Computed values

Formula; Space group; Case; Theory; Remark; Result; lab value
LiCaOF; P4/nmm; -; r2SCAN; -; "calculated density 3.08 g/cm3; cohesive energy (E_coh) 4.78 eV/atom"; -
MnWF5; Amm2; -; r2SCAN+U; -; formation energy from the elements -2.61 eV/atom; -
simple cubic P; -; -; PBE; -; formation energy from the elements 0.09 eV/atom; P (phase not stated): formation enthalpy -4.2 kcal/mol (relative to solid P4)
orthorhombic Pd1 Y1 Zn2; Cmcm, No. 63; -; r2SCAN; -; bulk modulus K 96 GPa; -
monoclinic La1 O2; C2/m, No. 12; -; r2SCAN; -; formation energy from the elements -3.01 eV/atom; -
Ag3V2F14; R-3m; -; r2SCAN+U; -; mean atomic volume 13.8 A^3/atom; -
MoO3; P-1; -; r2SCAN+rVV10; -; "modulus of rigidity 43 GPa; modulus of elasticity 103 GPa"; -
orthorhombic Be2 H6 Mg1; F222, No. 22; -; HSE06; -; "calculated minimum direct band gap 6.41 eV; calculated density 0.73 g/cm3; E_hull (compound itself excluded from the hull) 39 meV/atom"; -
NaMgSb; P4/nmm; -; HSEsol; -; mean atomic volume 27.0 A^3/atom; volume 27.57 Å³/atom (diffraction)
tetragonal LaOF; P4/nmm, No. 129; -; r2SCAN; -; formation energy from the elements -4.16 eV/atom; LaOF (R-3m): formation enthalpy -1211 kJ/mol (powder, 298 K, oxide melt drop solution calorimetry)
tetragonal Nb1 Ni1 Pt1; P42nm, No. 102; NM calculation; r2SCAN; -; "modulus of rigidity 61 GPa; modulus of elasticity 167 GPa"; -
tetragonal Au1 F4 Rb1; P4/mbm, No. 127; -; r2SCAN; -; total magnetic moment per atom 0.00 Bohr magnetons per atom; -
cubic Mn2 Pt1 Ti1; F-43m, No. 216; -; PBE; -; calculated band-gap energy 0.00 eV; -
RbAg2LuF6; R3; -; PBE0; -; "calculated minimum direct band gap 4.98 eV; calculated density 5.52 g/cm3"; -
orthorhombic Ga1 Sb2 Sm1; C2221, No. 20; compare: mixture; PBEsol; 4f levels left out; "GGA-PBEsol atomic volume 25.25 A^3/atom; formation energy calculated with the PBEsol functional -0.676 eV/atom"; volume 25.77 Å³/atom (295 K, diffraction)
cubic Mn4 Y1 Zr1; F-43m, No. 216; -; r2SCAN; -; "calculated density 6.12 g/cm3; E_hull (compound itself excluded from the hull) 64 meV/atom; cohesive energy (E_coh) 3.85 eV/atom; D(EF) 0.71 per eV per atom"; -
tetragonal Co9 Lu2 Pt7; I4/mmm, No. 139; -; PBEsol; the magnetic order is undecided; "largest local moment 1.89 Bohr magnetons; net magnetization 0.78 T; absolute spin polarisation at the Fermi level 53 %; energy change from FM to the most stable non-FM ordering 0.0 meV per magnetic atom"; -
cubic P1 Re1; P213, No. 198; -; r2SCAN; -; total magnetic moment per atom 0.00 Bohr magnetons per atom; -
tetragonal Ga1 Li1 Mg2 Se4; I-4, No. 82; -; HSE06; -; calculated band-gap energy 3.11 eV; -
FeVF6; Imma; -; r2SCAN+U; -; mean atomic volume 17.4 A^3/atom; -
Cd2ClF3; Cmcm; -; HSE06; -; "calculated minimum direct band gap 4.57 eV; calculated density 5.00 g/cm3; E_hull (compound itself excluded from the hull) 31 meV/atom"; -
monoclinic Cu2 Li6 O6 Zn1; C2/m, No. 12; kelvin: 600; PBEsol+DMFT on the frontier bands at 600 K, paramagnetic; -; "Eg from paramagnetic frontier-band DMFT 4.0 eV; long-lived local moment along one axis from paramagnetic DMFT on the frontier bands 1 Bohr magnetons; z component of the instantaneous local moment in frontier-band DMFT 1 Bohr magnetons"; -
monoclinic Br1 Nd1 S1; P21/c, No. 14; -; PBE; 4f moments left out; total magnetic moment per atom 0.00 Bohr magnetons per atom; -
tetragonal Br4 Ca1 Cs2; I4/mmm, No. 139; -; r2SCAN; -; calculated band-gap energy 5.03 eV; -
rhombohedral Br3 In1 V1; R-3c, No. 167; -; r2SCAN+U+rVV10; -; mean atomic volume 28.0 A^3/atom; -
monoclinic Al2 Te3; Cc, No. 9; -; HSE06; -; calculated band-gap energy 2.08 eV; Al2 Te3 (phase not stated): band gap 2.5 eV
RbMgAs; P63/mmc; -; r2SCAN+rVV10; -; "calculated density 3.26 g/cm3; cohesive energy (E_coh) 2.59 eV/atom"; -
monoclinic Cr1 O7 P2; P21, No. 4; -; r2SCAN; -; total magnetic moment per atom 0.20 Bohr magnetons per atom; -
monoclinic Fe2 Mn5 S8; Pm, No. 6; -; r2SCAN+rVV10; -; conduction-band-edge exchange splitting ΔEex 0.72 eV; -
LaF3; Pnma; -; r2SCAN; -; "modulus of rigidity 43 GPa; modulus of elasticity 112 GPa"; LaF3 (P-3c1): shear modulus 46 GPa, Young's modulus 120 GPa
monoclinic Ag1 Al1 O6 Si2; C2/c, No. 15; -; PBE; -; "calculated density 4.40 g/cm3; E_hull (compound itself excluded from the hull) 87 meV/atom; cohesive energy (E_coh) 5.74 eV/atom"; -
tetragonal Cs1 Fe1 O4 Ti1; I-4, No. 82; -; r2SCAN+U; -; total magnetic moment per atom 0.00 Bohr magnetons per atom; -